Computed values

When a sheet of CdI2-type MgI2 in P-3m1 (1 layer) is calculated with HSE06@PBE, the calculated smallest direct gap is 5.059 eV.
When a (10-10)-oriented surface of ZrSiC$_2$ in P6$_3$mc (thickness t = 8.5 Å) is calculated with r2SCAN, the calculated smallest direct gap is 0.555 eV.
We ran HSE06@PBE on a (11-20)-oriented surface of ordered AlAs$_{0.5}$Sb$_{0.5}$ in P3m1 (thickness t = 6.3 Å) and found that its calculated smallest direct gap is 1.465 eV.
We ran rev-vdW-DF2 on a freestanding sheet of ordered Sn$_{0.5}$Ge$_{0.5}$Se in P2$_1$/m (2 monolayers) and found that its calculated smallest direct gap is 0.897 eV.
When In$_4$AlP$_3$Sb$_2$ in Cm is calculated with r²SCAN+D3(BJ)-ATM, the calculated smallest direct gap is 0.314 eV.
We ran PBEsol on ordered ZnS$_{0.5}$Se$_{0.5}$ in Cm and found that its calculated smallest direct gap is 1.605 eV.
When a (11-20)-oriented surface of GeSi$_5$ in P3m1 (7.8 Å layer with hydrogen surface passivation) is calculated with PW91, the calculated smallest direct gap is 1.251 eV.
When 4H-PbI2 in P63mc is calculated with HSE06@PBE, the calculated smallest direct gap is 2.817 eV. Experiment gives PbI2 (P63mc) a band gap of 2.54 eV (nanostructure, 6 nm, 4 K, band-edge exciton photoluminescence peak wavelength).
When Sn$_2$GeZnO$_4$ in Pm is calculated with optB88-vdW, the calculated smallest direct gap is 2.002 eV.
When a (11-20)-oriented surface of ordered Mg$_{0.5}$Zn$_{0.5}$O in R3m (thickness t = 9.7 Å) is calculated with PBEsol, the calculated smallest direct gap is 1.956 eV. Experimentally, Mg0.5Zn0.5O (alloy, P63mc) has a band gap of 4.5 eV (film).
When a (11-20)-oriented surface of Ag$_2$LiCl$_2$Br in P3m1 (thickness t = 5.8 Å) is calculated with HSE06, the calculated smallest direct gap is 3.279 eV.
We ran HSEsol on ordered W$_{0.5}$Mo$_{0.5}$Te$_2$ in Cm and found that its calculated smallest direct gap is 1.389 eV.
When the (110) surface of Hg2SSe in Pmc21 (3.7 Å film) is calculated with LDA, the calculated smallest direct gap is 0.969 eV.
When a (100)-oriented surface of monoclinic Ga$_2$O$_3$ (thickness t = 11.8 Å) is calculated with LDA, the calculated smallest direct gap is 2.375 eV. As measured, bulk Ga2O3 (β, C2/m) has a smallest direct gap of 4.9 eV (ARPES).
We ran HSE06 on a (001)-oriented surface of rocksalt KH (thickness t = 22.4 Å) (remark: doubtful: the cell, or its vacuum, may be too small for this result) and found that its calculated smallest direct gap is 4.364 eV.
When a (0001)-oriented surface of hexagonal GeO$_2$ (thickness t = 17.1 Å) is calculated with HSE06, the calculated smallest direct gap is 5.215 eV. Experimentally, bulk GeO2 (hexagonal, quartz type, P3121) has a band gap of 6.6 eV.
When a (110) surface slab of MgSiN$_2$ (slab thickness of about 10 Å, indexed in the ordered cell, Mg atoms nearest the surface replaced with Be) is calculated with LDA, the calculated smallest direct gap is 2.773 eV.
When a (11-20)-oriented surface of h-MgO (thickness t = 3.5 Å) is calculated with HSE06@PBE, the calculated smallest direct gap is 4.545 eV. Experimentally, bulk MgO (rock-salt, Fm-3m) has a band gap of 7.8 eV (approximate).
When GeBi$_2$Se$_4$ in R3m is calculated with HSE06, the calculated smallest direct gap is 0.472 eV.
When a (110)-oriented surface of ordered Ge$_{0.5}$Si$_{0.5}$O$_2$ in C222$_1$ (thickness t = 15.0 Å) is calculated with PBEsol, the calculated smallest direct gap is 4.237 eV.
When TaVO$_5$ in P2$_1$/m is calculated with LDA, the calculated smallest direct gap is 1.676 eV.
We ran revPBE on a (11-20)-oriented surface of alpha-GeTe in R3m (thickness t = 12.5 Å) and found that its calculated smallest direct gap is 0.636 eV.
We ran PBE0@PBE on the (010) surface of SiGe2N4 in P21/m (7.6 Å film) and found that its calculated smallest direct gap is 3.032 eV.
We ran PBE on a freestanding sheet of rhombohedral WS$_2$ (2 monolayers) and found that its calculated smallest direct gap is 1.836 eV. Measurements on bulk WS2 (3R, R3m) find a smallest direct gap of 2.06 eV (77 K, A exciton transition energy, exciton binding not added).
We ran PBE+D3(BJ) on a (0001)-oriented surface of β-Si$_3$N$_4$ (thickness t = 7.3 Å) and found that its calculated smallest direct gap is 2.057 eV. As measured, bulk Si3N4 (γ, spinel, Fd-3m) has a band gap of 5.05 eV (direct).
When NaLaO$_2$ in I4$_1$/amd is calculated with PBEsol, the calculated smallest direct gap is 3.098 eV.
We ran HSE06@PBE on KAgBr$_2$ in P-3m1 and found that its calculated smallest direct gap is 3.680 eV.
When CdBiS$_2$Cl in Pnma is calculated with HSE06@PBE, the calculated smallest direct gap is 2.893 eV.
When a (100)-oriented surface of ordered Zr$_{0.5}$Ti$_{0.5}$O$_2$ in C2/m (thickness t = 6.1 Å) is calculated with revPBE, the calculated smallest direct gap is 3.601 eV. As measured, bulk Zr0.5Ti0.5O2 (alloy, Pbcn) has a band gap of 3.65 eV (diffuse reflectance at room temperature).
We ran HSEsol on NaBiCl4 in C2/m and found that its calculated smallest direct gap is 3.648 eV.
When a freestanding sheet of α-GeSe (1-layer-thick film) is calculated with rev-vdW-DF2, the calculated smallest direct gap is 1.137 eV. In the lab, GeSe (Pnma) shows a smallest direct gap of 1.52 eV (nanostructure, 4 layers, diffuse reflectance).
We ran SCAN on diamond-cubic Ge in Fd-3m (remark: doubtful: the gap is so narrow that the bands may be crossed or inverted) and found that its calculated smallest direct gap is 0.073 eV.